Calculated properties

RuTiO$_3$ (space group R3c, #161) by r2SCAN -> V/N 10.3 Å³ per atom
ZrHfBa$_2$O$_6$ (space group P4/mmm, #123), external pressure of 1.5 GPa by GLLB-SC -> calculated energy gap 6.37 eV
AgLi$_3$ (space group Fm$\bar{3}$m, #225) by PBEsol -> V/N 16.1 Å³ per atom
L10 HgPt by PET-OMat-S (machine-learned potential) -> c$_{44}$ 36.86 GPa, polycrystalline Poisson's ratio ν (Hill average) 0.391, aggregate compressional wave velocity V$_P$ 3.207 km/s, aggregate shear-wave velocity V$_S$ 1.357 km/s, θ$_D$ from elastic constants 173.8 K [experiment: HgPt (tetragonal, P4/mmm): Debye temperature 206 K (199Hg Mössbauer recoil-free fraction)]
PdTeSe (space group P3m1) by optB88-vdW -> density of states within about 0.2 eV of the Fermi energy 0.459 states/eV per atom, average v$_F$ 5.506 10⁵ m/s
RePC (space group Pmm2) by PBE -> calculated energy gap 0.00 eV
Sr2SnS4 (space group Ama2), +2% uniaxial strain along [100] by r2SCAN -> calculated smallest direct gap 3.045 eV
HfZrSb2ICl, sheet by rev-vdW-DF2 -> E$_{vac}$ − E$_F$ 4.75 eV
β-tin nitride by PET-OMAD-S+D3(BJ) (machine-learned potential) -> lowest optical phonon frequency at Γ (imaginary shown as negative) -272.6 cm⁻¹
hexagonal diamond Si (space group P63/mmc) by PBEsol -> V/N 20.1 Å³ per atom [experiment: Si (Fd-3m): volume 20.02 Å³/atom (298 K, diffraction)]
bcc chromium, external pressure of 3 GPa by PBEsol -> V/N 11.0 Å³ per atom [experiment: Cr (Im-3m) at ambient pressure: volume 11.99 Å³/atom (diffraction)]
W$_3$NbS$_2$Se$_6$ (space group P3m1, #156), (0001) plane strained biaxially by +3.6% by rev-vdW-DF2 -> density of states within about 0.4 eV of the Fermi energy 0.234 states/eV per atom, E$_{strained}$ − E$_{unstrained}$ 33.82 meV atom⁻¹, avg. in-plane stress (+ = tension) 7.228 GPa
MnMgSe$_2$ (space group Cm, #8), (001) plane strained biaxially by +0.5% by PBE -> maximum first-shell bond length around selenium 2.611 Å, lattice strain perpendicular to the (001) planes -0.599 %
BiAlSr$_2$O$_6$ (space group Fm$\bar{3}$m, #225), constrained to the Sr$_2$AlTaO$_6$ lattice by PBE (remark: doubtful) -> total (electronic + ionic) dielectric constant 23.4
rock-salt TiC (space group Fm-3m), -0.75% biaxial strain in the (001) plane by PET-OMat-S (machine-learned potential) -> V/N 10.1 Å³ per atom [experiment: unstrained TiC (Fm-3m): volume 10.13 Å³/atom (diffraction)]
alpha-cristobalite silica, uniaxial strain ε = +1% along [110] by HSE06@PBE -> calculated energy gap 7.38 eV [experiment: unstrained SiO2 (quartz, P3121): band gap 9.0 eV (approximate)]
AlInSb$_2$ (space group Cm, #8) by PBEsol -> V/N 31.8 Å³ per atom
ScGaN2 (space group R3m), at 1.5 GPa by PBEsol -> V/N 12.7 Å³ per atom
silver diphosphide (space group P2$_1$/c, #14), +3% shear deformation between [001] and [010] by PBE -> lowest optical phonon frequency at Γ (imaginary shown as negative) 50.23 cm⁻¹
Ba2ZrTiO6 (space group Fm-3m), -0.8% biaxial strain in the (110) plane by LDA+U+SOC -> V/N 13.1 Å³ per atom
WTaTi (space group Imma, #74), uniaxial strain ε = -3.6% along [001] by PBE -> density of states within about 0.2 eV of the Fermi energy 0.909 states/eV per atom
cubic sodium selenoantimonate (space group I$\bar{4}$3m, #217), (001) plane strained biaxially by +1.2% by PBE -> V/N 27.3 Å³ per atom [experiment: unstrained Na3SbSe4 (I-43m): volume 26.38 Å³/atom (diffraction)]
SnSi$_7$ (space group Amm2, #38), (001) plane strained biaxially by +1% by CHGNet 0.3.0 (machine-learned potential) -> lowest optical phonon frequency at Γ (imaginary shown as negative) 40.92 cm⁻¹
Ni$_3$Pd$_2$Co (space group Amm2, #38), (001) plane strained biaxially by -1.2% by EAM (force field) -> E$_{strained}$ − E$_{unstrained}$ 1.562 meV atom⁻¹, avg. in-plane stress (+ = tension) -1.746 GPa